We ran PBEsol on a thin (110)-oriented layer of Al2NiCo (about 8 Å thick, with Fe for the outermost Al) and found that its net magnetic moment is 1.03 μB per atom.
When neutral antisite germanium on the gallium sublattice (GeGa) in Ga2Li2SiGe (P-4m2) (24-atom cell) is calculated with r²SCAN, the mean outward shift of the defect site's first shell of neighbours is 0.038 Å and the largest shift of a host atom is 0.053 Å.
We ran PBE on monoclinic GaInO3 (C2/m) and found that its volume is 12.8 Å³ per atom. As measured, GaInO3 (P63/mmc) has a volume of 11.42 Å³/atom (diffraction).
We ran PBEsol+D3(BJ) on the (010) face of Al6As4SbP (Cm) (12.3 Å film) and found that its ionization potential is 5.21 eV.
We ran PBEsol on the (10-10) surface of TiSe (P63/mmc) (8.7 Å film) and found that its work function is 3.90 eV.
We ran PBEsol on a neutral tin vacancy (VSn) (site 2 of 2) in a sheet of PbSn3O4 (32-atom cell) and found that its calculated widest gap near the Fermi level is 1.804 eV and its calculated gap between filled and empty levels is 0.984 eV.
We ran MACE-MPA-0 (machine-learned potential) on a neutral lithium interstitial (Li_{i}) in GdLaO3 (P3m1) (under +1% of biaxial strain in the (0001) plane, 30-atom cell, from the pure elements) and found that its formation energy is 0.06 eV.
We ran vdW-DF-cx on the (10-10) surface of TaNbC2 (R-3m) (5.5 Å film) and found that its work function is 4.04 eV.
We ran MACE-MPA-0+D3(BJ) (machine-learned potential) on InScYN3 (Imm2) and found that its lowest optical phonon at the zone centre (negative if imaginary) is 127.0 cm⁻¹.
When the (11-20) face of Al2Mg (P-3m1) (4.4 Å film) is calculated with LDA, the mean distance to the nearest neighbour is 2.813 Å, the distance between the film's outermost nuclei is 3.200 Å and the shortest distance between two atoms is 2.703 Å.
We ran PBEsol on MnNbSi2 (P21) and found that its volume is 13.6 Å³ per atom.
We ran PET-OMat-S (machine-learned potential) on NiCoMoSi3 (R3m) and found that its shear modulus (Hill average) is 63.35 GPa, its Young's modulus (Hill average) is 169.0 GPa, its elastic constant C11 is 239.6 GPa, its elastic constant C12 is 117.2 GPa, its elastic constant C13 is 140.1 GPa and its elastic constant C33 is 260.8 GPa.